We ran r2SCAN meta-GGA on orthorhombic WSnTe$_{4}$ [No. 74] and found that its lattice parameter along the a axis is 7.389 Å, its lattice parameter b is 8.808 Å, its c lattice constant is 12.03 Å, its density is 6.897 g/cc, its average nearest-neighbor distance ⟨d$_{NN}$⟩ is 2.769 Å and its mean bond length at the Te site for 3-fold coordination is 2.873 Å.

When rhombohedral Ge$_{3}$Si$_{7}$ [No. 160] is calculated with GGA-PBEsol, the lattice parameter along the a axis is 3.889 Å and the c lattice constant is 47.60 Å.

When triclinic sodium manganese dioxide (NaMnO$_{2}$) [No. 2] is calculated with GGA-PBE, the lattice parameter along the a axis is 2.859 Å, the lattice parameter b is 3.256 Å and the c lattice constant is 5.578 Å.

When monoclinic ZrSnS$_{4}$ [No. 10] is calculated with r2SCAN+D3(BJ), the lattice parameter along the a axis is 5.896 Å, the lattice parameter b is 3.654 Å, the c lattice constant is 6.411 Å, the density is 4.068 g/cc, the average nearest-neighbor distance ⟨d$_{NN}$⟩ is 2.553 Å and the interaxial angle β in the conventional cell is 91.54 °.

We ran GGA-PBE on monoclinic MgZnGeO$_{4}$ [No. 12] and found that its lattice parameter along the a axis is 10.53 Å, its lattice parameter b is 6.097 Å, its c lattice constant is 5.029 Å and its interaxial angle β in the conventional cell is 90.02 °.

When B2 CoFe [Pm-3m] is calculated with GGA-PBE, the lattice parameter along the a axis is 2.845 Å, the density is 8.273 g/cc, the average nearest-neighbor distance ⟨d$_{NN}$⟩ is 2.464 Å and the minimum nearest-neighbour distance is 2.464 Å. Experiment gives it a = 2.857 Å (CsCl type) and a density of 8.2 g/cm³ (wairauite).

We ran GGA-PBE on zircon-type scandium arsenate and found that its lattice parameter along the a axis is 6.825 Å, its c lattice constant is 6.188 Å, its density is 4.237 g/cc, its average nearest-neighbor distance ⟨d$_{NN}$⟩ is 1.794 Å and its minimum nearest-neighbour distance is 1.717 Å. When ScAsO4 (I41/amd) is measured, a = 6.72, c = 6.112 Å (zircon type).

We ran PBE+D3(BJ) on Bi at the Ta position in trigonal TaNbS$_{3}$Se [No. 156] (on 1 of 4 sublattice sites) and found that its lattice parameter along the a axis is 3.414 Å, its c lattice constant is 11.78 Å, its average nearest-neighbor distance at the 6-coordinate dopant site is 2.703 Å and its change in average atomic volume is 4.786 %.

We ran r2SCAN meta-GGA on tetragonal SrCu$_{2}$As$_{2}$ [No. 139] and found that its lattice parameter along the a axis is 4.188 Å and its c lattice constant is 10.83 Å. As measured, it has a = 4.272, c = 10.2 Å (ThCr2Si2-type tetragonal, 300 K, powder XRD).

When Sb4Se2STe3 [P1] is calculated with PBE+D3(BJ), the lattice parameter along the a axis is 4.124 Å, the lattice parameter b is 7.124 Å, the c lattice constant is 10.03 Å, the density is 6.145 g/cc, the average nearest-neighbor distance ⟨d$_{NN}$⟩ is 2.845 Å and the mean bond length at the S site for 3-fold coordination is 2.702 Å.

We ran GGA-PBEsol on Ta at the W position in hexagonal tungsten mononitride (WN) [No. 186] (on 1 of 18 sublattice sites) and found that its lattice parameter along the a axis is 2.902 Å, its c lattice constant is 6.372 Å, its average nearest-neighbor distance at the 4-coordinate dopant site is 2.074 Å and its change in average atomic volume is 0.598 %.

When FePd [P-6m2] is calculated with GGA-PBE, the lattice parameter along the a axis is 2.724 Å, the c lattice constant is 4.329 Å, the density is 9.690 g/cc, the average nearest-neighbor distance ⟨d$_{NN}$⟩ is 2.675 Å and the minimum nearest-neighbour distance is 2.675 Å.